Calculated properties

- SrAu2Al2 (100) (P4/nmm, tetragonal), t_film = 4.4 Å: WC calculated band-gap energy 0.00 eV
- Ga2Al3Sb5 (Cm, monoclinic): HSE06 calculated band-gap energy 1.42 eV
- CaPd2InGa, (100) film, about 9 Å thick (on the ordered crystal's own axes), with Si for the outermost Ga: HSE06 calculated band-gap energy 0.00 eV
- Na5Cl4Br (110) (C2/m, monoclinic), t_film = 11.4 Å: HSE06 calculated band-gap energy 5.54 eV
- MoSeTe (Pnnm, orthorhombic): r²SCAN calculated band-gap energy 0.93 eV
- Ga5P2As2Sb (100) (C2, monoclinic), t_film = 13.4 Å: r²SCAN calculated band-gap energy 1.31 eV
- AlGeO3 (10-10) (P-31m, trigonal), t_film = 4.2 Å: WC calculated band-gap energy 2.88 eV
- HfV3Bi2 (Cmcm, orthorhombic): PBEsol calculated band-gap energy 0.00 eV
- ZrNb2Mo2, slab cut parallel to the (001) plane, slab thickness of about 9 Å, indexed in the ordered cell, Mo atoms nearest the surface replaced with W: HSEsol calculated band-gap energy 0.00 eV
- Pb3SSe2 (C2/m, monoclinic): evGW0@r²SCAN calculated band-gap energy 0.66 eV
- AgS2 (Fmmm), sheet, 3 layers: r²SCAN+D3(BJ) calculated band-gap energy 0.00 eV
- Sc2O2ClBr (Pmm2, orthorhombic): HSE06+D3 calculated band-gap energy 4.89 eV
- Ca3Pt2In3 (10-10) (P-62m, hexagonal), t_film = 12.7 Å: r²SCAN+SOC calculated band-gap energy 0.00 eV
- NaLiH2Se2 (Pnn2, orthorhombic): MS1 calculated band-gap energy 3.41 eV
- Ta3Mo2Fe (110) (P4/mmm, tetragonal), t_film = 6.7 Å: HSE06 calculated band-gap energy 0.00 eV
- Ti7Sn4 (10-11) (R-3m, rhombohedral), t_film = 14.3 Å: HSE06 calculated band-gap energy 0.00 eV
- Sr2InAg4Ga3 (P-4m2, tetragonal): r²SCAN calculated band-gap energy 0.00 eV
- InGeS3 (C2/m): HSE06+D3(BJ) calculated band-gap energy 1.43 eV
- AgZnAsO4 (I-4): HSE06 calculated band-gap energy 2.88 eV
- Ag3Pd2Sn (C2, monoclinic): rev-vdW-DF2 calculated band-gap energy 0.00 eV
- In3Al2As4Sb (Imm2), (010) surface, 8.5 Å film: mTASK calculated band-gap energy 1.60 eV
- Au8Ag, slab cut parallel to the (110) plane, ≈12-Å-thick layer, film plane {100} in the underlying cubic frame, outermost Au exchanged for Cu: HSE06 calculated band-gap energy 0.00 eV
- HgS (Pmmn, orthorhombic): HSE06 calculated band-gap energy 0.75 eV [experiment: HgS (red HgS, P3121): band gap = 2.1 eV]
- Hf2TiS4Se2 (C2/m, monoclinic): GW (G0W0 from r²SCAN) calculated band-gap energy 1.21 eV
- Na4NiPtSe4 (Cm, monoclinic): LC-ωPBE calculated band-gap energy 6.48 eV
- ZrIrSb (P-42m, tetragonal): PBEsol calculated band-gap energy 0.00 eV [experiment: ZrIrSb (F-43m): optical gap = 1.9 eV (diffuse reflectance)]
- HfPtSi2 (010) (Pmn2_1, orthorhombic), t_film = 17.1 Å: LDA calculated band-gap energy 0.00 eV
- ZnO (Pnma, orthorhombic): r²SCAN+D3(BJ)-ATM calculated band-gap energy 1.29 eV [experiment: ZnO (P63mc): band gap = 3.2 eV (bulk)]
- CaTl2I4 (C2/m): HSE06 calculated band-gap energy 3.14 eV
- AgF (P63/mmc), (10-10) surface, 13.2 Å film: LDA calculated band-gap energy 0.00 eV [experiment: bulk AgF (phase not stated): band gap = 2.8 eV (single crystal, indirect)]
- CoPtNi3Al3 (P4mm, tetragonal): r²SCAN calculated band-gap energy 0.00 eV
- CaIn3Bi2 (110) (C2/c, monoclinic), t_film = 11.2 Å: r²SCAN+SOC calculated band-gap energy 0.00 eV